antifluorite Na2S (Fm-3m), +2% biaxial strain in the (001) plane, other dimensions held
functional: GW (G0W0@PBE)
theoretical min. direct gap: 4.034 eV

hexagonal GaInO3
functional: PBE+D3(BJ)
theoretical min. direct gap: 1.523 eV
measured: GaInO3 (β-Ga2O3 type, C2/m): band gap 3.3 eV (approximate)

GaN2Y (P-4m2), -0.75% biaxial strain in the (110) plane
functional: GGA-PBE
theoretical min. direct gap: 1.825 eV

zinc-blende BP, -1% uniaxial strain along [111]
functional: HSE06@PBE
theoretical min. direct gap: 4.204 eV
measured: BP (F-43m): smallest direct gap 4.25 eV (film, photo- and electroreflectance)

half-Heusler CoSbTi, at 2 GPa
functional: B3LYP
theoretical min. direct gap: 3.016 eV

rock-salt BaSe (Fm-3m), +0.5% biaxial strain in the (001) plane
functional: GW (G0W0@PBE)
theoretical min. direct gap: 3.263 eV
measured: unstrained BaSe (NaCl type, Fm-3m): smallest direct gap 3.66 eV (single crystal, 2 K, direct gap at X point)

perovskite F3KMg, at 3 GPa
functional: GW (G0W0@PBE)
theoretical min. direct gap: 12.05 eV

BaS (Fm-3m), on the lattice of SrS
functional: GGA-PBEsol
theoretical min. direct gap: 1.527 eV
measured: unstrained BaS (NaCl structure, Fm-3m): smallest direct gap 3.94 eV (2 K, at X)

hexagonal Na3Sb
functional: GW (G0W0@PBE)
remark: doubtful: differences from other cells or methods may come from unequal k-meshes, smearings or other settings
theoretical min. direct gap: 1.037 eV
measured: band gap 1.1 eV (hexagonal, n-type photocathode)

rock-salt CaTe
functional: PBE+D3
theoretical min. direct gap: 2.637 eV

ordered In0.5Al0.5P (P-4m2)
functional: HSE06@PBE
theoretical min. direct gap: 2.475 eV
measured: In0.5Al0.5P (zincblende random alloy, F-43m): smallest direct gap 2.6 eV (film, low-temperature optical absorption)

rutile F2Zn
functional: GGA-PBEsol
theoretical min. direct gap: 3.353 eV
measured: band gap 7.0 eV

hexagonal diamond Si (P6_3/mmc), +1% biaxial strain in the (0001) plane
functional: HSE06@PBE
theoretical min. direct gap: 1.492 eV
measured: unstrained Si (phase not stated): smallest direct gap 3.4 eV (4 K)

cubic F2Sr
functional: PW91
theoretical min. direct gap: 6.941 eV

rock-salt CsH (Fm-3m)
functional: GGA-PBEsol
theoretical min. direct gap: 2.065 eV
measured: band gap 4.4 eV (at zero pressure)

antifluorite K2S
functional: PBE+D3
theoretical min. direct gap: 2.677 eV